Computed values

PtNbS4 (space group No. 10) (under 0.5 GPa pressure) was studied in DFT-PBE, where its density of states N(E) averaged over approximately EF ± 0.2 eV equals 0.619 states/eV per atom. Within DFT-PBE, Ti2ZrBa3O9 (space group No. 25) (+1.2% isotropic strain within the (001) plane) (remark: doubtful) is found to have a hole conductivity effective mass (directional harmonic mean) of 1.357 m_e. ordered PbS0.5Te0.5 (space group No. 166) was studied in PET-MAD-S 1.6 (machine-learned potential), where its volume equals 30.8 Å³/atom. ordered WSe1.75Te0.25 (space group No. 156) (+1% isotropic strain within the (0001) plane) was studied in GFN1-xTB (tight binding), where its hole conductivity effective mass (directional harmonic mean) equals 0.723 m_e, its energy difference ΔE with respect to the unstrained lattice equals 2.292 meV per atom and its half-trace of the in-plane stress tensor (compression negative) equals 1.905 GPa. Within DFT-PBEsol, SiO2 (space group No. 70) (under uniaxial strain of -0.5% in the [100] direction) is found to have a longest center-to-vertex distance in the O coordination polyhedron of 1.626 Å and a mean transverse strain ε_trans of 0.155 %. AgZr2 (space group No. 139) was studied in CHGNet 0.3.0 (machine-learned potential) (remark: doubtful: it relaxed to a cell whose proportions differ from the given one's by over 8%), where its softest optical mode frequency at q = 0 (negative if unstable) equals 93.53 cm-1. SiGe (space group R3m) (+1% biaxial strain in the (11-20) plane, other dimensions held) was studied in DFT-PBEsol, where its average nearest-neighbor distance ⟨dNN⟩ equals 2.402 Å, its shortest Ge–X distance (X in the first shell) equals 2.411 Å and its longest center-to-vertex distance in the Ge coordination polyhedron equals 2.474 Å. Within MACE-MPA-0 (machine-learned potential), PbSnBa2O6 (space group No. 123) (remark: without LO-TO splitting) is found to have a top zone-centre optical mode of 608 cm-1. Within DFT-PBE, LaSbTe (space group No. 129) (-0.8% isotropic strain within the (110) plane) (remark: doubtful) is found to have a density of states N(E) averaged over approximately EF ± 0.2 eV of 0.226 states/eV per atom. Within SevenNet-l3i5 (machine-learned potential), NbNaOH3 (space group No. 2) (remark: doubtful: it relaxed to a cell whose proportions differ from the given one's by over 8%) is found to have a Hill-averaged shear modulus GH of 13.98 GPa and a polycrystalline Young's modulus (Hill) of 36.49 GPa. Within DFT (LDA), antiperovskite AlTi3N is found to have a softest optical mode frequency at q = 0 (negative if unstable) of 180.7 cm-1. GaTi2 (space group No. 194) (under 7.5 GPa pressure) was studied in DFT-r2SCAN (remark: without LO-TO splitting), where its top zone-centre optical mode equals 325 cm-1. Within MACE-MPA-0 (machine-learned potential), SnAl2SrO6 (space group No. 123) is found to have a volume of 10.9 Å³/atom. A 2D slab of CrTa3Se8 was studied in DFT (LDA) (remark: doubtful), where its largest on-site spin moment equals 1.584 Bohr magnetons. Cu3SbS4 (space group No. 217) was studied in AM05, where its E_f equals 0.34 eV per atom. In experiments on Cu3SbS4 (I-42m), the formation enthalpy is -248 kJ/mol (powder, 298 K, EMF). ordered Ta0.5Nb0.5P (space group No. 44) (-3% isotropic strain within the (010) plane) was studied in DFT-PBE, where its softest optical mode frequency at q = 0 (negative if unstable) equals 168.4 cm-1.